First-principles data

ZnAg3Zr4Bi4 (I4mm), on the lattice of Mg3ZnZr4Bi4; HSE; density of states within about 0.4 eV of the Fermi energy 0.659 states/eV per atom
Ti4FeZn (P4/mmm); HSE; density of states within about 0.4 eV of the Fermi energy 0.492 states/eV per atom
Pt2Cu3Ag3 (Fmmm, #69); MS0; density of states within about 0.4 eV of the Fermi energy 0.395 states/eV per atom
TaV (P4/nmm, #129), 2 + 2 superlattice; vdW-DF3-opt2; density of states within about 0.4 eV of the Fermi energy 1.456 states/eV per atom
spinel MgV2O4, +3% biaxial strain in the (001) plane; optB88-vdW (remark: not the ground state); density of states within about 0.4 eV of the Fermi energy 0.570 states/eV per atom; spin polarisation near the Fermi level 84.29 %; largest on-site spin moment 1.781 μB; vs expt.: MgV2O4 (Fd-3m): ordered moment 0.47 μB (for V, the component along c, at a low temperature, by neutron diffraction, on a single crystal)
Lu2ZnIn (I4/mmm, #139); HSE; density of states within about 0.4 eV of the Fermi energy 0.479 states/eV per atom; highest phonon frequency at q = 0 for the cell used in the calculation 162.4 cm^-1
In (indium) (Cmcm, #63); HSE; density of states within about 0.4 eV of the Fermi energy 0.415 states/eV per atom
ScSeO (Cmce); r²SCAN; density of states within about 0.4 eV of the Fermi energy 0.165 states/eV per atom
CaMg2Pt2 (I4/mmm, #139); HSE; density of states within about 0.4 eV of the Fermi energy 0.280 states/eV per atom
Sc4PS3 (Pm-3m, #221); GGA-PBEsol; density of states within about 0.4 eV of the Fermi energy 0.423 states/eV per atom; VRH shear modulus G 64.32 GPa; Young's modulus (Voigt–Reuss–Hill average) 161.4 GPa; highest phonon frequency at q = 0 for the cell used in the calculation 359.3 cm^-1; enthalpy of mixing ΔH_mix from the Fm-3m end members ScS and ScP -35.92 meV per atom; ν_H 0.255
CuAu-I-type platinum manganese; HSE; density of states within about 0.4 eV of the Fermi energy 0.241 states/eV per atom; highest phonon frequency at q = 0 for the cell used in the calculation 226.8 cm^-1; largest on-site spin moment 4.406 μB; vs expt.: ordered moment 4.3 μB (powder, for Mn, 295 K, neutron diffraction)
YVOSe2 (C2/m); GGA-PBEsol; density of states within about 0.4 eV of the Fermi energy 0.584 states/eV per atom; spin polarisation near the Fermi level 92.62 %; largest on-site spin moment 1.753 μB
Zr8Pt2CuNi (I4/mmm, #139); LDA (VWN); density of states within about 0.4 eV of the Fermi energy 0.780 states/eV per atom
SbN2S2 (C2/m, #12); HSE06+D3(BJ); density of states within about 0.4 eV of the Fermi energy 0.293 states/eV per atom
Co5NiAl2 (I4/mmm, #139); optB88-vdW; density of states within about 0.4 eV of the Fermi energy 1.365 states/eV per atom; spin polarisation near the Fermi level -63.28 %; largest on-site spin moment 1.316 μB
Ca4Sn6AlZn (P1, #1); HSE; density of states within about 0.4 eV of the Fermi energy 0.389 states/eV per atom; enthalpy of mixing ΔH_mix from the Cm end members Ca2Sn3Al and Ca2Sn3Zn 0.418 meV per atom
GaIn3As4 (P2/m); DFT-LDA; density of states within about 0.4 eV of the Fermi energy 0.441 states/eV per atom
RhNiMg2 (P4/mmm); OFR2; density of states within about 0.4 eV of the Fermi energy 0.486 states/eV per atom
Ir2Co4AlGa5 (I4/mmm, #139); optPBE-vdW; density of states within about 0.4 eV of the Fermi energy 0.470 states/eV per atom; spin polarisation near the Fermi level 11.11 %; largest on-site spin moment 0.326 μB
Ga3NSb2 (F222, #22); r²SCAN; density of states within about 0.4 eV of the Fermi energy 0.213 states/eV per atom
PtPd4Bi (C2/m, #12); BEEF-vdW; density of states within about 0.4 eV of the Fermi energy 0.792 states/eV per atom
vuorelainenite (MnV2O4), on the lattice of ZnV2O4; WC; density of states within about 0.4 eV of the Fermi energy 0.793 states/eV per atom; spin polarisation near the Fermi level 66.73 %; largest on-site spin moment 3.736 μB; vs expt.: MnV2O4 (Fd-3m): ordered moment 4.2 μB (for Mn, roughly, at 5 K, by neutron diffraction, on a powder)
La2Zn3Hg3Si2 (C2, #5); r²SCAN; density of states within about 0.4 eV of the Fermi energy 0.270 states/eV per atom; highest phonon frequency at q = 0 for the cell used in the calculation 326.8 cm^-1; enthalpy of mixing ΔH_mix from the I4mm end members LaZn3Si and LaHg3Si -17.01 meV per atom
Zr3Te2 (I4/mmm, #139); BEEF-vdW; density of states within about 0.4 eV of the Fermi energy 0.717 states/eV per atom